Simulation summary

With DFT (r2SCAN), we obtain for KCr3Si2O9 (Cmcm, no. 63) a largest single-site spin moment (m_max) of 2.830 Bohr magnetons. With PBE+U, we obtain for K3MnCu2F9 (P4/mmm, no. 123) a largest single-site spin moment (m_max) of 4.550 Bohr magnetons. With DFT (r2SCAN), we obtain for PVO4 (Cmmm, no. 65) (under biaxial strain of -2.4% in the (001) plane) a largest single-site spin moment (m_max) of 1.319 Bohr magnetons. As measured, unstrained PVO4 (Cmcm) has an ordered moment of 0.8 μB (for V, 2 K, neutron powder diffraction). Calculations on Ba2MgCr3O9 (Fmm2) with PBE+U yield a largest single-site spin moment (m_max) of 2.310 Bohr magnetons. Calculations on BaMnSb2 (I4/mmm) with RPBE yield a largest single-site spin moment (m_max) of 3.798 Bohr magnetons. In the lab, it shows an ordered moment of 3.95 μB (for Mn, at 4 K, by neutron diffraction, on a single crystal). Calculations on Mg3FeSi2O8 (Pmc21) (+2.25% uniaxial strain along [010], other dimensions held) with DFT (r2SCAN) yield a largest single-site spin moment (m_max) of 3.662 Bohr magnetons and a uniaxial stress (tension positive) of 6.816 GPa. With DFT (PBE), we obtain for Bi2FeAlO6 (R3, no. 146) a largest single-site spin moment (m_max) of 3.931 Bohr magnetons. With PBE+U, we obtain for SrScCrO4 (Pnma, no. 62) a largest single-site spin moment (m_max) of 2.840 Bohr magnetons. Calculations on Hf4Co2C (Fd-3m, no. 227) with DFT (PBE) yield a largest single-site spin moment (m_max) of 0.000 Bohr magnetons. With DFT (PBEsol), we obtain for CaMn2As2 (P-3m1) (+2% biaxial strain in the (0001) plane) a largest single-site spin moment (m_max) of 3.590 Bohr magnetons. Calculations on GdZn3As3 (Pnma, no. 62) with PBE+U yield a largest single-site spin moment (m_max) of 6.890 Bohr magnetons. With LAK, we obtain for Pb2NiMoO6 (Fm-3m, no. 225) a largest single-site spin moment (m_max) of 1.708 Bohr magnetons. Calculations on La2Ni2Tl (Pbam, no. 55) with DFT (PBE) yield a largest single-site spin moment (m_max) of 0.000 Bohr magnetons. Calculations on Na2LiCrO3 (P42/mnm, no. 136) with PBE+U yield a largest single-site spin moment (m_max) of 2.880 Bohr magnetons. With DFT (PBEsol), we obtain for InCoF4 (P-43m) a largest single-site spin moment (m_max) of 2.316 Bohr magnetons. With r²SCAN+rVV10, we obtain for BiMnS3 (C2/m, no. 12) (under biaxial strain of +2.25% in the (010) plane) a largest single-site spin moment (m_max) of 3.050 Bohr magnetons. With PBE+U, we obtain for Ca2CrPO6 (Cmc21) a largest single-site spin moment (m_max) of 2.890 Bohr magnetons. Calculations on bixbyite Mn2O3 (Ia-3, no. 206) with DFT (PBE) yield a largest single-site spin moment (m_max) of 3.812 Bohr magnetons. Experiment gives Mn2O3 (Pbca) an ordered moment of 3.5 μB (for Mn, 2 K, neutron powder diffraction). Calculations on Ba3Cr8Bi4 (P63mc, no. 186) with DFT (PBE) yield a largest single-site spin moment (m_max) of 3.850 Bohr magnetons. With DFT (PBE), we obtain for Hf3VO8 (Pmmm, no. 47) a largest single-site spin moment (m_max) of 1.077 Bohr magnetons. With DFT (PBE), we obtain for NaMnF4 (P21/c, no. 14) (under biaxial strain of +3% in the (001) plane, other dimensions fixed) a largest single-site spin moment (m_max) of 3.687 Bohr magnetons, a strain energy of 4.959 meV atom⁻¹ and an average of the two in-plane principal stresses (tension taken as positive) of 2.386 GPa. In experiments on unstrained NaMnF4 (P21/c), the ordered moment is 3.52 μB (for Mn, neutron diffraction). Calculations on Ni3SO6 (R3, no. 146) (magnetic moments reversed on every other (10-10) plane) with DFT (PBE) yield a largest single-site spin moment (m_max) of 1.425 Bohr magnetons and a total energy relative to the FM-initialised calculation of -30.91 meV per Ni atom. With vdW-DF-C09, we obtain for CdMnSSe (P3m1) (spins alternating (10-10) planes) a largest single-site spin moment (m_max) of 4.346 Bohr magnetons. Calculations on MnTaNbO6 (P42nm, no. 102) (fixed MgTaNbO6 cell) with SCAN yield a largest single-site spin moment (m_max) of 4.392 Bohr magnetons.